## GaNaTe2 in I4/mcm, lattice parameters set to NaInTe2 values
PET-OMAD-S+D3(BJ) (machine-learned potential) results
shear modulus (Hill average): 9.95 GPa
Young's modulus (Hill average): 25.52 GPa
elastic constant C11: 27.40 GPa
elastic constant C12: 20.65 GPa
elastic constant C13: 5.50 GPa
elastic constant C33: 60.20 GPa

## CaTiO3 in Pm-3m, on the lattice of SrTiO3
PW91 results
shear modulus (Hill average): 97.17 GPa
Young's modulus (Hill average): 239.4 GPa
elastic constant C11: 285.8 GPa
elastic constant C12: 80.49 GPa
elastic constant C44: 93.68 GPa
measured: unstrained CaTiO3 (Pnma): shear modulus 105.5 GPa (polycrystal, pulse-echo ultrasonics)